cubic magnesium telluride in F$\bar{4}$3m, No. 216, on the lattice of MnTe by QSGW => computed smallest direct gap 4.666 eV; vs experiment: unstrained MgTe (F-43m): band gap 3.6 eV
trigonal Ta$_{2}$Ti$_{2}$CN$_{3}$ in P3m1, No. 156 by DFT-PBEsol => transverse speed of sound in a polycrystal 4.017 km/s, elastic Debye temperature 610.9 K
orthorhombic Ti$_{6}$HfNb$_{2}$In$_{3}$ in Cmmm, No. 65, +2.4% biaxial strain in the (001) plane by DFT (LDA) => density of states within about 0.4 eV of the Fermi level 1.271 states/eV per atom
tetragonal Ba$_{2}$CuO$_{2}$F$_{2}$ in I4/mmm, No. 139, +1.8% shear strain between [110] and [001] by DFT-r2SCAN => lowest optical phonon at the zone centre (negative if imaginary) 83.56 cm⁻¹
tetragonal CaNi$_{4}$AsP$_{2}$ in P4/mmm, No. 123 by PBEsol+DMFT => largest lasting moment of a d shell in the paramagnet 0.079 μB, largest instantaneous moment of a d shell 0.979 μB, mass enhancement of the quasiparticles 1.304
rhombohedral CaPtF in R$\bar{3}$m, No. 166 by PET-MAD-S 1.6 (machine-learned potential) => lowest optical phonon at the zone centre (negative if imaginary) 68.58 cm⁻¹
orthorhombic CsCuSe in Cmcm, No. 63 by DFT-r2SCAN => hole mass (harmonic mean over directions) 1.335 m_e
bismuth-I, -1.6% biaxial strain in the (11-20) plane by r2SCAN+D4 => density of states within about 0.2 eV of the Fermi level 0.077 states/eV per atom
BaMg2As2O8 in R-3 by DFT-r2SCAN => lattice constant a 5.004 Å, lattice constant c 23.41 Å, density 4.551 g/cm³, mean distance to the nearest neighbour 1.840 Å
monoclinic Rh$_{4}$IrPtCu$_{6}$ in Cm, No. 8 by SOGGA => energy of formation 0.1 eV/atom
tetragonal Cd$_{4}$HgO$_{5}$ in I4/m, No. 87 by DFT-r2SCAN => density of states within about 0.2 eV of the Fermi level 0.129 states/eV per atom
orthorhombic CdHgZnS$_{3}$ in Imm2, No. 44 by PET-OMAD-S (machine-learned potential) (remark: without LO-TO splitting) => top optical phonon 295 cm-1
rhombohedral AgCuF$_{6}$ in R$\bar{3}$, No. 148, -1.2% biaxial strain in the (11-20) plane by r2SCAN+D4 => volume 12 Å³/atom
triclinic tantalum diphosphide in P$\bar{1}$, No. 2 by DFT-r2SCAN => lattice constant a 3.293 Å, lattice constant b 4.726 Å, lattice constant c 6.802 Å, density 8.434 g/cm³, mean distance to the nearest neighbour 2.455 Å, mean distance from P to its nearest neighbour 2.397 Å; vs experiment: TaP2 (C2/m): density 8.521 g/cm³ (X-ray)
LiNbO3-type magnesium titanate, -0.5% uniaxial strain along [0001] by DFT-r2SCAN => computed smallest direct gap 4.008 eV; vs experiment: unstrained MgTiO3 (R-3): band gap 3.7 eV (298 K)
monoclinic LuTaSe$_{4}$ in P2/c, No. 13 by DFT-PBEsol (remark: without LO-TO splitting) => top optical phonon 265 cm-1
tetragonal SrNiZnAl$_{2}$ in I4mm, No. 107 by DFT-r2SCAN => lowest optical phonon at the zone centre (negative if imaginary) 122.1 cm⁻¹
L12 Mn$_{3}$Ge in Pm$\bar{3}$m, No. 221, +2% biaxial strain in the (001) plane, other dimensions held by DFT-PBEsol => density of states within about 0.2 eV of the Fermi level 1.213 states/eV per atom, mean Fermi velocity 1.801 10⁵ m/s, spin polarisation near the Fermi level 52.83 %, largest spin moment on one atom 1.764 μB, energy relative to the unstrained cell 12.43 meV/atom, mean in-plane stress, positive in tension 7.922 GPa; vs experiment: unstrained Mn3Ge (Pm-3m): ordered moment 0.87 μB (powder, for Mn, saturation magnetisation per Mn)
CuC2NH2I in P-1 by rVV10 => bulk modulus 19 GPa
monoclinic InBiS in C2/m, No. 12 by DFT (LDA) => volume 28 Å³/atom
hexagonal RbAuI$_{2}$ in P6$_{3}$/mmc, No. 194 by DFT-r2SCAN => mean electron mass 0.56 m_e
cubic barium aluminum tantalate in Fm$\bar{3}$m, No. 225 by DFT (LDA) => mean electronic relative permittivity 4.693, long-wavelength refractive index (mean over directions) 2.166, birefringence (extraordinary less ordinary index) 0.000
TaNb2Ru2N5 in P3m1 by DFT-PBEsol => density 10.19 g/cm³, mean distance to the nearest neighbour 2.157 Å, lattice constant a 2.925 Å, lattice constant c 14.06 Å, mean distance from the Ru site to its 6 nearest neighbours 2.253 Å
tetragonal BeCdSi$_{2}$As$_{4}$ in I$\bar{4}$, No. 82 by DFT-r2SCAN (remark: without LO-TO splitting) => top optical phonon 472 cm-1
trigonal Hg$_{3}$Se$_{2}$Te in P3m1, No. 156 by PBEsol+U+D4 => volume 30 Å³/atom
In7N3As3Sb in Imm2, -1.6% uniaxial strain along [001] by DFT-r2SCAN => lowest optical phonon at the zone centre (negative if imaginary) 27.34 cm⁻¹
tetragonal MgCd$_{2}$WN$_{4}$ in I$\bar{4}$2m, No. 121 by PET-MAD-S 1.6 (machine-learned potential) => volume 15 Å³/atom
antiperovskite tetramanganese nitride, at 12 GPa by mBEEF => volume 12 Å³/atom; vs experiment: Mn4N (Pm-3m) at ambient pressure: volume 11.57 Å³/atom (diffraction)
monoclinic Sc$_{2}$InY$_{2}$N$_{5}$ in C2/m, No. 12 by DFT-PBEsol => transverse speed of sound in a polycrystal 4.476 km/s, elastic Debye temperature 632.3 K
trigonal Cd$_{5}$Hg$_{3}$S$_{8}$ in P3m1, No. 156 by AM05 => computed band gap 0.3 eV
wurtzite cadmium oxide, started as wurtzite by DFT-PBEsol => volume 16 Å³/atom; vs experiment: CdO (Fm-3m): volume 12.94 Å³/atom (diffraction)
TiVCSi in P-3m1 by DFT-r2SCAN => energy of formation -0.8 eV/atom